DFT results

In experiments on As (R-3m), the bulk modulus is 41.2 GPa (single crystal, single-crystal X-ray diffraction in helium at room temperature).
Task: estimate the rVV10 result for gray As (space group R-3m).
Answer: bulk modulus K 42 GPa

As measured, CuFe2S3 (Pnma) has a bulk modulus of 55.3 GPa (cubanite, single crystal, isothermal, pressure derivative assumed 4, static compression).
Q: What does AM05, Reuss's bound, as under hydrostatic pressure give for cubanite (CuFe2S3) (space group Pnma) (remark: it relaxed far from the starting structure)?
A: The bulk modulus K is 58 GPa.